Computed values

According to OFR2, wurtzite cadmium sulfide in P63mc, No. 186 (-1.5% uniaxial strain along [1-100]) has a volume of 24.9 Å³/atom. As measured, unstrained CdS (P63mc) has a volume of 25.12 Å³/atom (diffraction).

According to rigid-ion Morse (force field), LiNbO3-type magnesium titanate (+2% biaxial strain in the (10-10) plane, other dimensions held) has an energy relative to the unstrained cell of 11.13 meV/atom and a mean in-plane stress, positive in tension of 8.245 GPa.

According to GGA-PBEsol, NaAuHPS4 in P1, No. 1 has a formation energy of -0.39 eV/atom.

At the HSE level, Cd3BeS2Se2 in R3m, No. 160 shows a volume of 24.2 Å³/atom.

At the r2SCAN+SOC level, Ir4PdAuZn6 in I4/mmm, No. 139 shows a density of states within about 0.4 eV of the Fermi level of 0.453 states/eV per atom.

At the HSE level, La2AgIn3 in P3m1, No. 156 (at 4.5 GPa) (remark: without LO-TO splitting) shows a highest zone-center phonon frequency of 173 cm-1.

At the HISS level, Cu2AlBS4 in I-4, No. 82 (remark: without LO-TO splitting) shows a highest zone-center phonon frequency of 665 cm-1.

According to vdW-DF2, SrPdAuSi2 in I-4m2 (remark: without LO-TO splitting) has a highest zone-center phonon frequency of 300 cm-1.

At the PET-OMat-S (machine-learned potential) level, BaCN2 in R-3m (-1% biaxial strain in the (0001) plane) shows a volume of 20.8 Å³/atom.

According to DFT-LDA, CdCo3O4 in R3m, No. 160 (remark: not the ground state; doubtful: it includes the strain energy of another functional's geometry) has a formation energy of -0.82 eV/atom.

According to HSE, Ca2GaSn in P4/mmm, No. 123 has a volume of 27.0 Å³/atom.

At the HSE level, ordered MoAs0.5P0.5 in Pmc21, No. 26 shows a volume of 15.0 Å³/atom.

According to rVV10, Y2GeBr2 in C2/m, No. 12 has a highest zone-centre vibration of the computed cell of 216.4 cm⁻¹.

At the GGA-PBEsol level, Mn3Pb in P4mm, No. 99 (on the lattice of Mn3Sn) shows a mean distance to the nearest neighbour of 2.582 Å and a mean distance from the Pb site to its 12 nearest neighbours of 2.696 Å.

According to PBEsol+DMFT, CoPt2Al4 in R-3m, No. 166 (+2.4% biaxial strain in the (0001) plane) has a calculated band gap of 0.00 eV.

According to GGA-PBEsol, VCuAl2 in P4/mmm (on the lattice of VPtAl2) has a phonon-limited resistivity at 300 K of 11.5 μΩ cm.

According to GW (G0W0@PBE), Au in Fm-3m has a calculated band gap of 0.00 eV. In experiments on it, the band gap is 0 eV (a metal, no gap).

According to HSE, NbCo4Ga in F-43m has a density of states within about 0.2 eV of the Fermi level of 0.556 states/eV per atom, a shear modulus (Hill average) of 89.71 GPa, a Young's modulus (Hill average) of 239.7 GPa, an elastic constant C11 of 349.6 GPa, an elastic constant C12 of 191.0 GPa and an elastic constant C44 of 97.41 GPa.

According to DD-RSH-CAM, K6S2Se in I4/mmm has a calculated smallest direct gap of 4.522 eV.

According to r²SCAN, SiB in R3m has a density of states within about 0.2 eV of the Fermi level of 0.213 states/eV per atom, a mean Fermi velocity of 13.33 10⁵ m/s, a Drude plasma energy (mean over directions) of 10.30 eV, a Drude plasma energy (in the basal plane) of 10.48 eV, a Drude plasma energy (along c) of 9.943 eV and a resistivity times mean free path, ρλ (mean over directions) of 6.808 10⁻¹⁶ Ω m².

At the HSEsol level, CrHfAs2 in P-3m1, No. 164 (-2% biaxial strain in the (0001) plane) shows a density of states within about 0.4 eV of the Fermi level of 0.301 states/eV per atom, a largest spin moment on one atom of 3.256 μB, an energy relative to the unstrained cell of 8.857 meV/atom and a mean in-plane stress, positive in tension of -4.043 GPa.

At the HSE level, YAu2Cd in Fm-3m shows a calculated band gap of 0.00 eV.

According to GGA-PBEsol, YSc2In3Te4S2 in C2, No. 5 has a hole mass (harmonic mean over directions) of 0.305 m_e and a highest zone-centre vibration of the computed cell of 276.4 cm⁻¹.

At the HSE level, Cs2AuCl in R3m, No. 160 shows a calculated band gap of 3.27 eV.